First-principles data

ZrZn2Ge (I4/mmm) | PBEsol | ΔEf: -0.3 eV atom⁻¹
cubic Cs2NaAlF6 (Fm-3m), -1% biaxial strain in the (001) plane | PBEsol | V/N: 16 Å³/atom; vs measured: unstrained Cs2NaAlF6 (R-3m): volume = 16.42 Å³/atom (diffraction)
tetragonal Cu₂AlBSe₄ (I-4) | r²SCAN+D4 | computed lowest direct band-gap energy E_dir: 1.904 eV
monoclinic Ag₃Au₂Sn (C2) | r²SCAN-L | computed band gap Eg: 0.0 eV
NaInW2O8 (P-3m1) | r2SCAN | conduction-band effective mass: 1.88 m₀
tetragonal Nb₃Mn₂Ag (P4/mmm) | HSE06 | electronic density of states near the Fermi level (within about 0.4 eV): 0.538 states/eV per atom | maximum zone-centre vibrational frequency of the computational cell: 307.3 cm^-1
trigonal Cd₃Zn₃SeTe₅ (P3m1), under uniaxial strain of +1% in the [0001] direction | PBEsol | lowest optical-branch frequency at the BZ center (negative for an imaginary mode): 20.51 cm^-1
Heusler Co₂MnGa, under uniaxial strain of +0.8% in the [110] direction | r2SCAN | computed band gap Eg: 0.0 eV; vs measured: unstrained Co2MnGa (L2_1 full Heusler, Fm-3m): band gap = 0 eV (metallic, no gap)
tetragonal ScRh₂Si₂ (I4/mmm) | PBEsol | ΔEf: -1.1 eV atom⁻¹
orthorhombic W₃Nb (Ama2) | TPSS (remark: doubtful) | electronic density of states near the Fermi level (within about 0.2 eV): 0.679 states/eV per atom
tetragonal Sr₂HFCl₂ (P-4m2) | TPSS | V/N: 20 Å³/atom
Ta2MoCo (P4/mmm) | optB88-vdW | electronic density of states near the Fermi level (within about 0.2 eV): 0.803 states/eV per atom | avg. Fermi velocity vF: 3.324 10⁵ m/s
cubic TiS2 (Fd-3m) | GFN1-xTB (tight binding) | computed band gap Eg: 0.3 eV; vs measured: TiS2 (P-3m1): band gap = 0.2 eV (approximate, degenerate semiconductor)
CdZn3O4 (R-3m) | MACE-MPA-0+D3(BJ) (machine-learned potential) | lowest optical-branch frequency at the BZ center (negative for an imaginary mode): 79.42 cm^-1
monoclinic Bi₃SbTe₆ (Pm) | r²SCAN+D4 | V/N: 35 Å³/atom
monoclinic OsRuFe₂P₈ (C2/m), under uniaxial strain of +1% in the [001] direction | PBEsol (remark: without LO-TO splitting) | maximum zone-center phonon frequency (no LO-TO splitting): 503 cm^-1